Calculated properties

Ag3InF6 [R-3] | HSE | calculated bandgap energy 2.7 eV
tetragonal Mo1 S4 Zn1 [I-4] | HSE | calculated bandgap energy 1.0 eV
tetragonal Cs2 Cu1 P2 Sc1 [P-4m2] | HSE | calculated bandgap energy 1.8 eV
monoclinic Ge2 Rb2 S5 [C2/c] | DD-RSH-CAM with spin-orbit coupling | calculated bandgap energy 4.8 eV
HgAlPSe [Pca21], start: r²SCAN | GW (G0W0 from r2SCAN) | calculated bandgap energy 2.3 eV
monoclinic O7 Sr1 Ti3 [P21/m] | HSE | calculated bandgap energy 4.1 eV
monoclinic Bi1 In1 S3 [Pm] | HSE | calculated bandgap energy 2.6 eV [expt.: Bi1 In1 S3 (Pnma): band gap 1.3 eV (film, 500 nm, optical absorption)]
monoclinic Mo1 Na2 O12 Te4 [C2/c] | HSE | calculated bandgap energy 3.7 eV
rhombohedral Ge9 Mg7 O24 [R3] | HSE | calculated bandgap energy 3.4 eV
monoclinic Li1 N3 Zr2 [C2/m] | DD-r2SCANH with spin-orbit coupling | calculated bandgap energy 1.6 eV
hexagonal P4 Si2 W1 [P63/mmc] | r²SCAN | calculated bandgap energy 0.9 eV
cubic Mg4 N2 Te1 [Fd-3m] | HSE | calculated bandgap energy 3.2 eV
orthorhombic Ge7 O48 Os1 Ti16 [P222] | HSE | calculated bandgap energy 2.2 eV
AgScS2 [P3m1] | HSE | calculated bandgap energy 2.6 eV
trigonal K4 Pd3 Se2 [P-3m1] | HSE | calculated bandgap energy 0.5 eV
trigonal NiTa2O6 (nickel tantalate) [P321] | r2SCANh | calculated bandgap energy 4.1 eV
orthorhombic Al1 Lu3 O6 [Cmc21] | r²SCAN | calculated bandgap energy 4.6 eV
CuAu-ordered Ga2SbAs [P-4m2] | r2SCAN+rVV10 | calculated bandgap energy 0.3 eV [expt.: GaAs0.5Sb0.5 (alloy, F-43m): band gap 0.81 eV]
hexagonal F1 N16 Si8 W4 [P63mc] | r²SCAN | calculated bandgap energy 0.0 eV
triclinic As1 In15 Li1 O48 Y15 [P1] | HSE | calculated bandgap energy 4.1 eV
orthorhombic Ag1 Ba1 Ca1 O5 Sm1 [Pmc21] | HSE (remark: 4f levels left out) | calculated bandgap energy 2.3 eV
Ba2VReO8 [I-4] | r²SCAN | calculated bandgap energy 2.2 eV
trigonal Mg1 N4 Sc1 Ta2 [P-3m1] | r²SCAN | calculated bandgap energy 0.0 eV
monoclinic Ag12 Cd5 Eu1 Se12 Si1 Sn5 Te12 [C2] | r2SCAN+rVV10 | calculated bandgap energy 0.0 eV
rhombohedral O19 Sc1 V7 [R-3] | r²SCAN | calculated bandgap energy 3.1 eV
tetragonal Ca2 Cl3 Na1 Ni1 [P4/mmm] | HSE | calculated bandgap energy 2.1 eV
orthorhombic Ag1 Ca1 F1 S1 [Ibam] | HSE | calculated bandgap energy 3.1 eV
Co3Ni4ZnGa4 [Pmma] | r²SCAN | calculated bandgap energy 0.0 eV
orthorhombic K2 O2 Zn1 [Ibam] | HSE | calculated bandgap energy 3.7 eV
rhombohedral Cu6 Eu1 F42 Hf1 Sb6 [R-3] | HSE | calculated bandgap energy 0.3 eV
SrNb4O8 [P63/mmc], no spin | r²SCAN | calculated bandgap energy 0.0 eV
Li4Ca2Si2S3 [R-3m] | r²SCAN | calculated bandgap energy 1.1 eV